First-principles data

Pb4MgS3Se2 (R3m, rhombohedral) by SCAN+rVV10 => theoretical bandgap energy 0.58 eV
C24H18N6 (P-1, triclinic), at 1 GPa by r²SCAN+D3(BJ) => theoretical bandgap energy 0.18 eV
Pb4SrSe4S (Immm, orthorhombic), -1% biaxial strain parallel to (100) by r²SCAN => theoretical bandgap energy 1.15 eV
C8H4N2S2 (P2_1/c, monoclinic) by r²SCAN+rVV10 => theoretical bandgap energy 3.03 eV
ordered Mg0.5Hg0.5Se0.5Te0.5 (Pmm2, orthorhombic) by r²SCAN => theoretical bandgap energy 0.81 eV
Al3Ni3Si (R-3m, rhombohedral) by HSE => theoretical bandgap energy 0.00 eV
Pt2Ni3Al5 (C2/m) by r²SCAN+SOC => theoretical bandgap energy 0.00 eV
PdSnTe3Se (P3m1, trigonal) by HSE => theoretical bandgap energy 0.00 eV
PdBaP (P6_3/mmc, hexagonal) by GGA-PBEsol => theoretical bandgap energy 0.00 eV
GaSc4YN6 (P2/m, monoclinic), +4.5% [100] uniaxial strain by LDA => theoretical bandgap energy 0.21 eV
NiCo2 (P-3m1, trigonal) by GGA-PBEsol => theoretical bandgap energy 0.00 eV
MgZnSc4Se8 (F-43m), -0.5% biaxial strain in the (001) plane by GGA-PBEsol => theoretical bandgap energy 0.41 eV
MgPbPF (P4/nmm, tetragonal), lattice parameters set to BaMgPF values by DD-PBE0 => theoretical bandgap energy 1.45 eV
SrCu2O2 (I41/amd), -2% biaxial strain in the (100) plane by HLE16 => theoretical bandgap energy 2.42 eV [expt.: unstrained SrCu2O2 (tetragonal, I41/amd): band gap 3.3 eV (direct)]
B2PN (Pm, monoclinic) by GFN1-xTB (tight binding) => theoretical bandgap energy 1.01 eV
Sn3TiTeS7 (Pm, monoclinic), lattice parameters set to ZrSn3TeS7 values by rev-vdW-DF2 => theoretical bandgap energy 0.00 eV
antimony monophosphide (C2/m, monoclinic) by HSE => theoretical bandgap energy 0.00 eV
ReMo3SSe7 (Pm) by vdW-DF-C09 => theoretical bandgap energy 0.00 eV
thallous sulfide (P-3m1, trigonal), lattice parameters set to Tl2Se values by GGA-PBEsol => theoretical bandgap energy 0.00 eV [expt.: unstrained Tl2S (R-3): band gap 1.0 eV (approximate)]
Pb2Ru (P4/mmm, tetragonal) by PBEsol+DMFT => theoretical bandgap energy 0.00 eV
WZnCa2O6 (Fm-3m, cubic) by HSE06@PBE => theoretical bandgap energy 4.85 eV
Pb4CdTe2Se3 (Cm, monoclinic) by r²SCAN => theoretical bandgap energy 0.74 eV
ordered BaIrAl3.5Ga0.5 (P2/m, monoclinic) by r²SCAN => theoretical bandgap energy 0.00 eV
BaSbO3 (C2/m, monoclinic), +2.25% [001] uniaxial strain by HSE => theoretical bandgap energy 1.56 eV [expt.: unstrained BaSbO3 (breathing-distorted cubic perovskite, Fm-3m): smallest direct gap 2.54 eV (powder, 300 K, diffuse reflectance spectroscopy)]